rhombohedral perovskite potassium metaniobate, +3% [112̄0] uniaxial strain; LDA; volume 12.6 Å³ per atom; vs measured: unstrained KNbO3 (P4mm): volume = 12.98 Å³/atom (diffraction)
dibismuth triselenide (P2₁/m); r2SCANh+SOC; volume 32.0 Å³ per atom; vs measured: Bi2Se3 (R-3m): volume = 28.38 Å³/atom (diffraction)
TaIrPtZn (I4̄m2); HSEsol; volume 14.6 Å³ per atom
HfTi₂Zn (P4/mmm); GGA-PBEsol; volume 17.1 Å³ per atom
Li₃MoO₃F₃ (R3), +2% equibiaxial strain in (0001); PET-MAD-S 1.6+D3(BJ) (machine-learned potential); volume 10.3 Å³ per atom
ordered Mg₀.₂₅Zn₀.₇₅Se (R3m); CAM-B3LYP; volume 23.9 Å³ per atom
zinc-blende BeS (F-43m), at 3 GPa; r²SCAN; volume 14.0 Å³ per atom
Ge4F4IBr3 (Cm); r2SCAN+rVV10; volume 22.7 Å³ per atom
GaB₄AsP₃Sb (P1); r²SCAN; volume 14.7 Å³ per atom
CaAlNbIr2 (I-4m2); revTPSS; volume 19.1 Å³ per atom
NbRh (P2/m), at 9 gigapascals; r²SCAN; volume 15.1 Å³ per atom; vs measured: NbRh (P4/mmm) at ambient pressure: volume = 15.38 Å³/atom (diffraction)
tetragonal strontium hafnium oxide, -1.5% equibiaxial strain in (110); PET-OMat-S (machine-learned potential); volume 13.6 Å³ per atom